cubic ScAuGe (scandium gold germanide) in F$\bar{4}$3m, cubic, constrained to the ScAuSn lattice by GGA-PBEsol (remark: doubtful: the gap is so narrow that the bands may be crossed or inverted) => calculated direct band gap 0.073 eV
trigonal Al1 B1 N1 P1 in P3m1, trigonal, at p = 8 GPa by HSE => calculated direct band gap 2.462 eV
RuSe2 in Pnnm by PBE0 => calculated direct band gap 2.600 eV
CaF2 in Fm-3m, +1% uniaxial strain along [001] by GGA-PBEsol => calculated direct band gap 7.402 eV [experiment: unstrained CaF2 (Fm-3m): smallest direct gap = 12.1 eV (far-UV reflectance)]
half-Heusler titanium nickel stannide by GW (G0W0@PBE) => calculated direct band gap 1.673 eV
tetragonal ordered ZnS$_{0.5}$Se$_{0.5}$ in P$\bar{4}$m2, tetragonal, +3% isotropic strain within the (001) plane by PBE0@PBE => calculated direct band gap 3.303 eV
hexagonal chromium disilicide by HSEsol => calculated direct band gap 1.588 eV [experiment: smallest direct gap = 0.67 eV (optical absorption)]
monoclinic zirconium(IV) oxide, at p = 12 GPa by HSE06@PBE => calculated direct band gap 6.163 eV [experiment: ZrO2 (monoclinic, P21/c) at ambient pressure: smallest direct gap = 5.3 eV (electron energy loss spectroscopy)]
rock-salt lithium iodide by PBE0 => calculated direct band gap 6.141 eV [experiment: band gap = 5.9 eV]
tetragonal BAsO$_4$ (boron arsenate) in I$\bar{4}$, tetragonal, constrained to the BPO$_4$ lattice by GGA-PBEsol => calculated direct band gap 4.771 eV
tetragonal ordered Cd$_{0.5}$Zn$_{0.5}$S in P$\bar{4}$m2, tetragonal by GW (G0W0@PBE) => calculated direct band gap 2.297 eV
tetragonal KLiTe (potassium lithium telluride) in P4/nmm, tetragonal, +2% strain applied along the [001] axis by GW (G0W0@PBE) => calculated direct band gap 3.853 eV